Formula  Space group  Case  Theory  Remark  Result  observed
trigonal Al2Cu  P-3m1, No. 164  substitutional gold impurity at the copper site, under +2% of biaxial strain in the (0001) plane ({111} on the underlying cubic axes), 1 in 9  DFT (PBEsol)  -  substitution energy -0.56 eV  -
Fe2CoO3  -  (001) slab, about 13 Å thick, with Sn for the outermost Fe  DFT-LDA  -  density of states within about 0.2 eV of the Fermi level 0.639 states/eV per atom; spin polarisation near the Fermi level -41.94 %; largest spin moment on one atom 3.506 μB  -
Sc2Ge2Te5  P-3m1  Br substituting for Te (next to 6 Ge), 1 in 20  rev-vdW-DF2  -  calculated widest gap near the Fermi level 0.651 eV; calculated gap between filled and empty levels 0.000 eV  -
orthorhombic Ga2AlAs3  Imm2, No. 44  (100) facet, 10.1 Å film  PBE+D3(BJ)  -  ionization energy 4.99 eV  -
Ca4P2O  I4/mmm  (100) surface, 8.9 Å film  DFT (PBEsol)  -  mean distance to the nearest neighbour 2.508 Å; distance between the film's outermost nuclei 7.147 Å; shortest distance between two atoms 2.230 Å  -
6H-silicon carbide  P6_3mc, No. 186  substitutional phosphorus impurity at the carbon site (site 2 of 3), 1 in 24  DFT (PBE)  -  lattice constant a 3.118 Å; lattice constant c 15.31 Å; mean distance from the doped site to its 4 nearest neighbours 2.171 Å; change in volume per atom 2.444 %  -
lonsdaleite (carbon)  P6_3/mmc, No. 194  (10-10) facet, 17.4 Å film, hydrogen-capped  DFT (PBE)  -  surface energy relative to the bulk and H2 molecules -0.733 J/m²  -
trigonal InGaSb2  P3m1, No. 156  (11-20) facet, 9.1 Å film  r2SCAN meta-GGA  -  surface energy 0.39 J/m2  -
orthorhombic Nb3WSi8  Immm, No. 71  neutral missing niobium atom (site 2 of 2), 36-atom cell, from the pure elements  r2SCAN meta-GGA  -  defect formation energy 5.17 eV  -
tetragonal Pb2SSe  P4/nmm, No. 129  -  DFT (PBEsol)  doubtful: the gap is so narrow that the bands may be crossed or inverted  calculated smallest direct gap 0.100 eV  PbS0.5Se0.5 (alloy, Fm-3m): band gap = 0.33 eV (300 K)
rhombohedral CsAsF6 (cesium hexafluoroarsenate)  R-3, No. 148  -  DFT-LDA  -  volume 15.1 Å³/atom  -
wurtzite CdS  P63mc  -  r2SCAN meta-GGA  -  calculated widest gap near the Fermi level 1.633 eV; calculated gap between filled and empty levels 1.633 eV  band gap = 2.4 eV (greenockite)